Simulation summary

Task: estimate the r2SCAN meta-GGA result for a tetragonal CsK2AsO4(100) slab (#121) (9.6 Å film).
Answer: conduction band minimum below the vacuum level 1.8 eV

Task: estimate the DFT-LDA result for the (11-20) surface of In3AlAs4 (P3m1) (4.2 Å film).
Answer: conduction band minimum below the vacuum level 3.7 eV

Q: What does HSE06 hybrid DFT give for a tetragonal CsMgBi(100) slab (#129) (10.0 Å film)?
A: The conduction band minimum below the vacuum level is 2.3 eV.

Q: What does HSE06 hybrid DFT give for the (11-20) surface of CdZn3S2Te2 (P3m1) (6.2 Å film)?
A: The conduction band minimum below the vacuum level is 3.4 eV.

Task: estimate the HISS result for a tetragonal Rb2N3I(100) slab (#127) (15.5 Å film).
Answer: conduction band minimum below the vacuum level 1.1 eV

Task: estimate the r2SCAN meta-GGA result for Hg_{Tl} in a sheet of CaTlI3 (1 in 6) (remark: doubtful).
Answer: conduction band minimum below the vacuum level 4.9 eV

Task: estimate the HISS result for Te_{S} in a sheet of InGeS3 (4.17% Te) (remark: doubtful).
Answer: conduction band minimum below the vacuum level 4.1 eV

Task: estimate the r2SCAN+rVV10 result for a freestanding sheet of monoclinic ScSb5Se6Te3 (#8) (2 layers) (remark: doubtful).
Answer: conduction band minimum below the vacuum level 3.8 eV

Q: What does DFT (PBEsol) give for W substituting for Mo in a sheet of Cu2MoSe4 (1 in 4)?
A: The conduction band minimum below the vacuum level is 4.2 eV.

Task: estimate the r2SCAN meta-GGA result for an orthorhombic ordered InP0.5Sb0.5(100) slab (#46) (10.9 Å film).
Answer: conduction band minimum below the vacuum level 4.1 eV

Q: What does DFT-LDA give for a freestanding sheet of hexagonal NiO2 (#186) (4 layers)?
A: The conduction band minimum below the vacuum level is 7.2 eV.

Task: estimate the TASK result for a freestanding sheet of orthorhombic MoSTe (#44) (1 layer).
Answer: conduction band minimum below the vacuum level 3.8 eV

Task: estimate the v2-sregTM result for a freestanding sheet of hexagonal GeS (#186) (3 layers) (remark: doubtful).
Answer: conduction band minimum below the vacuum level 5.9 eV
Experiment gives GeS (Pnma) an electron affinity of 4.11 eV (photoemission ionisation energy minus band gap).

Task: estimate the vdW-DF2 result for an orthorhombic Li2ZnGeO4(010) slab (#31) (11.0 Å film).
Answer: conduction band minimum below the vacuum level 3.4 eV

Task: estimate the HISS result for a (11-20)-oriented film of SrAlSiH (about 8 Å thick).
Answer: conduction band minimum below the vacuum level 3.3 eV

Q: What does HSE06 hybrid DFT give for a trigonal ordered Ga0.25Al0.75P0.75As0.25(11-20) slab (#156) (9.7 Å film)?
A: The conduction band minimum below the vacuum level is 3.7 eV.

Q: What does DFT (PBEsol) give for the (010) surface of Li5ReN4 (Pmmn) (6.7 Å film)?
A: The conduction band minimum below the vacuum level is 1.6 eV.

Task: estimate the DFT (PBEsol) result for a rhombohedral InGa2BAs4(11-20) slab (#160) (7.8 Å film).
Answer: conduction band minimum below the vacuum level 4.1 eV

Q: What does HSE06 hybrid DFT give for a cubic MgCuP(110) slab (#216) (6.1 Å film)?
A: The conduction band minimum below the vacuum level is 3.4 eV.

Task: estimate the HSE06 hybrid DFT result for a monoclinic IrSbAs(100) slab (#14) (11.6 Å film).
Answer: conduction band minimum below the vacuum level 4.7 eV

Q: What does DFT (PBEsol) give for F_{O} (next to 2 Ge and 1 Pd) in a sheet of Pd2GeO6 (1 in 30)?
A: The conduction band minimum below the vacuum level is 6.2 eV.

Task: estimate the r2SCAN meta-GGA result for a (001)-oriented film of CaMgS2 (about 8 Å thick (on the ordered crystal's own axes), with Cd for the outermost Mg).
Answer: conduction band minimum below the vacuum level 2.5 eV

Q: What does DFT (PBEsol) give for an orthorhombic HfGeO4(010) slab (#65) (9.9 Å film)?
A: The conduction band minimum below the vacuum level is 6.1 eV.

Q: What does DFT-LDA give for a rhombohedral ordered Sn0.25Ge0.75S0.5Se0.5(11-20) slab (#160) (9.8 Å film)?
A: The conduction band minimum below the vacuum level is 4.2 eV.

Task: estimate the HSE12s result for a rhombohedral AuCoO2(11-20) slab (#166) (10.0 Å film).
Answer: conduction band minimum below the vacuum level 3.7 eV

Task: estimate the r2SCAN meta-GGA result for the (001) surface of RbMnO4 (Pnma) (7.6 Å film).
Answer: conduction band minimum below the vacuum level 5.3 eV

Q: What does EV93 give for an orthorhombic ordered Ge0.25Si0.75(001) slab (#59) (10.9 Å film, hydrogen-capped)?
A: The conduction band minimum below the vacuum level is 3.3 eV.

Task: estimate the DFT (PBEsol) result for a trigonal RbGeSbBr6(11-20) slab (#149) (3.6 Å film).
Answer: conduction band minimum below the vacuum level 3.8 eV

Task: estimate the HSE06 hybrid DFT result for a monoclinic SrFeO2Cl(100) slab (#12) (9.5 Å film) (remark: not the ground state).
Answer: conduction band minimum below the vacuum level 4.4 eV

Task: estimate the DFT (PBEsol) result for a monoclinic SbP5(001) slab (#11) (5.4 Å film).
Answer: conduction band minimum below the vacuum level 4.6 eV

Q: What does DFT (PBEsol) give for a trigonal LiCaGaF6(11-20) slab (#149) (10.2 Å film)?
A: The conduction band minimum below the vacuum level is 3.2 eV.

Task: estimate the TASK result for a (001) slab of tolovkite (IrSbS) (#198) (15.1 Å film).
Answer: conduction band minimum below the vacuum level 4.1 eV